At the DFT (r2SCAN) level, B20 manganese monosilicide shows a spin magnetic moment μ_S on the manganese atom of 2.19 μB. As measured, it has an ordered moment of 0.4 μB (cubic B20, for Mn, helimagnetic ordered state). According to hybrid DFT (HSE06), P-phase sodium niobate has a unit cell dimension a of 5.503 Å, a lattice constant b of 5.580 Å and a lattice constant c of 15.429 Å. Measurements on it find a = 5.503, b = 5.568, c = 15.516 Å (diffraction, on the paper's own axes). According to DFT (r2SCAN), lithium perchlorate (LiClO4) (Pnma, no. 62) has an E_form of -0.58 eV/atom. In the lab, it shows a formation enthalpy of -380.7 kJ/mol (298 K). At the LAK level, diaspore (aluminum oxyhydroxide) shows an E_form of -2.49 eV/atom. Experiment gives it a formation enthalpy of -2000 kJ/mol for Al2O3(H2O) (diaspore, 298 K). At the DFT (PBEsol) level, rock-salt barium sulfide shows a unit cell dimension a of 6.332 Å. When BaS (Fm-3m) is measured, a = 6.39 Å (rock salt). At the HSEsol level, hexagonal Laves phase GdRu2 shows a magnetic moment per atom of 2.05 μ_B/atom. Experimentally, it has a saturation moment per atom of 2.12 μB (C14). At the DFT (r2SCAN) level, potassium borohydride (KBH4) (P4_2/nmc, no. 137) shows a calculated energy band gap of 6.55 eV. According to PBE0, BBr3O7Pb7 (C2/c, no. 15) has a unit cell dimension a of 16.705 Å, a lattice constant b of 8.932 Å, a lattice constant c of 21.757 Å and an angle β between lattice vectors a and c of 98.58 deg. At the PBE+D3 level, B2 MgY shows a unit cell dimension a of 3.747 Å. Measurements on MgY (Pm-3m) find a = 3.79 Å (CsCl type, 298 K). According to revTPSS, BGSe (BaGa4Se7) (Pc, no. 7) has a unit cell dimension a of 7.686 Å, a lattice constant b of 6.562 Å, a lattice constant c of 14.808 Å and an angle β between lattice vectors a and c of 121.08 deg. Experimentally, BaGa4Se7 (Pc) has a = 7.625, b = 6.511, c = 14.702 Å (X-ray diffraction, on the paper's own axes). According to r²SCAN0, FeB-type manganese monoboride (Pnma, no. 62) has a unit cell dimension a of 5.953 Å, a lattice constant b of 2.967 Å and a lattice constant c of 4.357 Å. In experiments on MnB (Pnma), a = 5.563, b = 2.977, c = 4.147 Å (300 K, diffraction, on the paper's own axes). At the optB88-vdW level, europium oxysulfate (Eu2O2(SO4)) (C2/c, no. 15) shows a spin magnetic moment μ_S on the europium atom of 6.05 μB and a spin magnetic moment μ_S on the oxygen atom of 0.25 μB.